Computed values

Within RS-DDH, CaSiP2O8 (#15) (-3.6% [001] uniaxial strain) is found to have a calculated minimum direct band gap of 9.628 eV.
CsTaSb2O8 (#12) (using the CsTaAs2O8 cell parameters) was studied in DFT-HSE06, where its calculated minimum direct band gap equals 4.478 eV.
CsIO3 (caesium iodate) (#160) (-1.6% (0001) biaxial strain) was studied in DFT-r2SCAN, where its E_strained − E_unstrained equals 2.287 meV per atom and its mean biaxial stress (tension positive) equals -0.963 GPa.
Within DFT-HSE06, CV2 (Pbcn) (at 10 GPa) is found to have a calculated band gap of 0.00 eV. Experiment gives VC0.5 (alloy, orthorhombic, Pbcn) at ambient pressure a band gap of 0 eV (a metal, no gap).
the Hf-Zr-Ag compound HfZrAg (#123) was studied in DFT-r2SCAN, where its calculated band gap equals 0.00 eV.
Within DFT-PBEsol, the Rh-Co-Ni compound RhCo2Ni (#25) (+1.5% (001) biaxial strain) is found to have a cell parameter a of 2.589 Å, a lattice constant b of 4.122 Å, a c of 4.335 Å, a ρ of 10.03 g cm⁻³, a nearest-neighbor distance averaged over all atoms of 2.485 Å and a shortest center-to-vertex distance in the Co coordination polyhedron of 2.457 Å.
Within HSE06@PBE, double perovskite Ba2CdWO6 (#225) (under an applied pressure of 3 GPa) is found to have a calculated minimum direct band gap of 5.116 eV.
Within PET-MAD-S 1.6 (machine-learned potential), Sn2Zn3Se3Te2 (#166) is found to have a cell volume per atom of 23.9 Å³ per atom.
Ba2MnB2O6 (#12) (opposite spins on successive (010) layers) was studied in DFT-HSE06, where its calculated band gap equals 4.82 eV.
CdAuF5 (cadmium gold fluoride) (#2) (-1.5% (001) biaxial strain) was studied in evGW0@r2SCAN, where its calculated band gap equals 6.51 eV.
Within MACE-MPA-0 (machine-learned potential), TiMo3Si2C6 (P3m1) is found to have a ΔEf of 0.15 eV per atom.
the Lu-Co-Ga compound LuCoGa5 (#123) was studied in optB88-vdW, where its calculated band gap equals 0.00 eV. Measurements on it find a band gap of 0 eV (a metal, no gap).